compound; symmetry; system; functional; remark; result; measured
ordered Ga0.75Al0.25As; Cm, no. 8; (010) face, 6.1 Å thick; PBE; -; "mean nearest-neighbor separation 2.471 Å; slab thickness between the outermost nuclei 4.511 Å; min. internuclear distance 2.440 Å"; -
ScGaAlN3; Imm2, no. 44; (010) face, 8.8 Å thick; HSEsol; -; theoretical minimum vertical band gap 3.157 eV; -
CsSbO2; C2/c, no. 15; (001) face, 7.1 Å thick; PBEsol; -; γ_surf 0.3 J/m^2; -
TaNbCN; Pmm2, no. 25; (100) face, 7.8 Å thick; r2SCAN; doubtful: it includes the strain energy of another functional's geometry; γ_surf 2.8 J/m^2; -
TaNb2C3; P-3m1; Ti substituting for Nb, 1 in 8; rSCAN; -; N(E) within ~0.4 eV of E_F 0.335 states/eV per atom; -
La2BiO2; I4/mmm; C substituting for O, 10% C; PBEsol; -; "unit cell dimension a 4.032 Å; cell length c 14.36 Å; average of the 4 shortest interatomic distances from the doping site 2.344 Å; lattice volume change on a per-atom basis 2.278 %"; -
ZnIn2TeSe3; Cm, no. 8; -; PET-OMat-S (machine-learned potential); -; formation energy from the elements -0.5 eV atom⁻¹; -
ZrNbCN; R3m; B substituting for C, 14.3% B; PBE; -; N(E) within ~0.4 eV of E_F 0.325 states/eV per atom; -
Li2CaSi; P4/mmm, no. 123; -; PW91; -; ⟨v_F⟩ 3.671 10⁵ m/s; -
rhombohedral lanthanum oxyfluoride; -; (0001) face, 20.1 Å thick; r2SCAN; -; valence band maximum below the vacuum level 5.8 eV; -
Ag2Se; Cmcm; (100) surface, 6.8 Å film; RPBE; -; valence band maximum below the vacuum level 4.9 eV; -
In2Ga4PSb5; Pm, no. 6; neutral vacant Ga site (Va_Ga) (site 4 of 4), supercell of 24 atoms; PBE; -; "average displacement of first-nearest-neighbor atoms away from the defect site -0.226 Å; largest displacement magnitude among host-lattice atoms 0.615 Å"; -
rutile titania; P42/mnm, no. 136; (100) face, 11.5 Å thick; PBEsol; -; valence band maximum below the vacuum level 7.6 eV; TiO2 (P42/mnm): ionisation energy = 8 eV ((110) face)
Y2InN3; Pmmm, no. 47; -; MACE-MPA-0 (machine-learned potential); -; mean atomic volume 14 Å^3/atom; -
BiInSe3; R3m, no. 160; nanosheet, 1 monolayer; PBE+D3(BJ); -; directional harmonic mean hole mass ⟨1/m_h*⟩⁻¹ 0.442 m_0; -
potassium tetrachloroaurate(III); I4/mcm, no. 140; (100) face, 10.6 Å thick; LDA; -; "mean nearest-neighbor separation 2.415 Å; slab thickness between the outermost nuclei 9.379 Å; min. internuclear distance 2.281 Å"; -
IrRh2; P-3m1, no. 164; -; PBE; -; mean atomic volume 14 Å^3/atom; -
potassium pentafluoroaluminate; P4/mmm, no. 123; -; PBEsol; -; formation energy from the elements -3.3 eV atom⁻¹; -
TiAl2; -; (010) film, about 12 Å thick, with Ni for the outermost Al; PBE; -; vacuum work function 3.8 eV; -
Cr3TaCN3; P3m1, no. 156; (11-20) face, 4.1 Å thick; PBE; doubtful; N(E) within ~0.2 eV of E_F 0.793 states/eV per atom; -
ordered Hf0.5Zr0.5S2; P-3m1, no. 164; neutral O in an interstitial position (O_i), in-plane strain: +1.5% biaxial, plane: (0001), cell size: 24 atoms, μ_i = μ_i(pure element); SevenNet-l3i5+D3(BJ) (machine-learned potential); -; formation energy -0.9 eV; -
Ga3PAs2; P3m1, no. 156; (11-20) face, 7.9 Å thick; PET-OMat-S (machine-learned potential); -; γ_surf 0.6 J/m^2; -
LaPd2Sb2; P4/nmm; (100) surface, 9.2 Å film; LDA; -; γ_surf 1.0 J/m^2; -
B33 ZrNi; Cmcm, no. 63; (010) face, 9.9 Å thick; LDA; -; vacuum work function 3.9 eV; -